zinc blende ZnS, at 10 GPa / LDA / Poisson's ratio (Voigt–Reuss–Hill average) 0.379 / speed of sound (longitudinal, polycrystalline) 6.051 km/s / transverse acoustic velocity vT in polycrystalline form 2.668 km/s / Debye temperature from elastic wave velocities 349.5 K; vs measured: ZnS (sphalerite, F-43m) at ambient pressure: longitudinal speed of sound = 5.38 km/s (isotropic polycrystalline average), transverse speed of sound = 2.56 km/s (mean value for mineral), Debye temperature = 310 K; ZnS (β, F-43m) at ambient pressure: Poisson's ratio = 0.32
L12 TiPd3 [Pm-3m] / PBE / cell volume per atom 15 Å³ per atom; vs measured: volume = 13.94 Å³/atom (diffraction)